First-principles data

1. WRb2Cl6 [Fm-3m]: PBEsol νH 0.269, longitudinal wave velocity of the polycrystalline aggregate 2.589 km/s, aggregate shear-wave velocity VS 1.456 km/s, Debye temperature ΘD from the average sound velocity 161.6 K
2. Ga7P6As [Imm2], [100] axis strained uniaxially by -1%: LDA (remark: doubtful) electron effective mass 0.08 m0
3. zinc-blende BP: TASK calculated energy band gap 1.5 eV; vs measured: band gap = 2.1 eV (indirect)
4. SnPbC2 [P3m1]: PBEsol (remark: doubtful) G_Hill 71.19 GPa, VRH Young's modulus 177.0 GPa, C11 217.1 GPa, C12 79.43 GPa, C13 48.10 GPa, C33 249.1 GPa
5. La2O3 [Pbcn]: LAK electron effective mass 1.67 m0
6. InCuSe2 [Pmm2]: PBE total-energy difference E − E(ordered I-42d) 1.895 meV atom⁻¹
7. InAs [P63/mmc]: r2SCAN density of electronic states g(E) within roughly 0.2 eV on either side of the Fermi level 0.356 states/eV per atom, Fermi velocity averaged over the Fermi surface 7.443 10⁵ m/s
8. wurtzite HgTe, under biaxial strain of +1.2% in the (11-20) plane: SevenNet-l3i5 (machine-learned potential) strain energy per atom 1.713 meV atom⁻¹, average of the two in-plane principal stresses (tension taken as positive) 0.624 GPa
9. Na3BrI2 [P-3m1], under biaxial strain of +2% in the (0001) plane: TASK calculated energy band gap 6.6 eV
10. Al5Sb4As [I-4]: r2SCAN aggregate shear-wave velocity VS 2.894 km/s, Debye temperature ΘD from the average sound velocity 315.2 K
11. WNbCN [Pmm2], +2.25% shear deformation between [001] and [010]: LDA density of electronic states g(E) within roughly 0.2 eV on either side of the Fermi level 0.120 states/eV per atom
12. PdCo3Si4 [R3], at the lattice parameters of Co3NiSi4: PBE average nearest-neighbor distance ⟨dNN⟩ 2.314 angstrom, mean Pd-site bond distance (CN = 13) 2.566 angstrom
13. MnMgTe2 [P-4m2], [001] axis strained uniaxially by +2.4%: LDA net spin moment 0.0 μ_B/atom
14. Sb2SeTe2, sheet: r2SCAN+D3(BJ) (remark: doubtful) electron affinity (EA) 4.0 eV
15. PdNi3Ge2Si2 [Pm], at 2.5 GPa: PBEsol mean atomic volume 13 Å3/atom
16. NbS [F-43m]: PBEsol mean atomic volume 20 Å3/atom; vs measured: NbS (P-6m2): volume = 15.55 Å³/atom (diffraction)
17. MnVHf [Imma], [001] axis strained uniaxially by +2%: PBE+SOC density of electronic states g(E) within roughly 0.2 eV on either side of the Fermi level 0.711 states/eV per atom
18. Pb7S6Se [C2/m], [001] axis strained uniaxially by +2%: PBE (remark: doubtful) electron effective mass 0.15 m0
19. Co4Cu [Cm], -3% uniaxial strain along [100]: PBEsol lattice parameter along the a axis 8.807 angstrom, cell parameter along the b axis 2.494 angstrom, c lattice constant 9.490 angstrom, ρ 9.542 g/cc, average nearest-neighbor distance ⟨dNN⟩ 2.392 angstrom, shortest Cu nearest-neighbour distance 2.395 angstrom
20. 4H-SiC, under biaxial strain of +2.25% in the (0001) plane: LDA lowest Γ-point phonon frequency excluding acoustic modes (imaginary reported as negative) 191.1 cm⁻¹, mean clamped-ion dielectric constant 7.179; vs measured: unstrained SiC (4-layer polytype, P63mc): electronic permittivity = 6.56 (in the basal plane, long-wavelength limit of Cauchy fit to measured indices)
21. MoTiHf2N4 [P4mm]: LAK density of electronic states g(E) within roughly 0.2 eV on either side of the Fermi level 0.461 states/eV per atom
22. ordered Sc0.5In0.5N [P3m1]: LDA electron effective mass 0.53 m0
23. AlPd5I2, sheet, uniaxial ΔL/L0 = -0.75% along the in-plane direction orthogonal to a shortest lattice vector: MACE-MPA-0 (machine-learned potential) (remark: without LO-TO splitting) highest-frequency Γ mode without LO–TO splitting 244 cm⁻¹
24. YAH (AlYO3), [1-100] axis strained uniaxially by -0.8%: HSE06@PBE calculated lowest direct band-gap energy E_dir 5.771 eV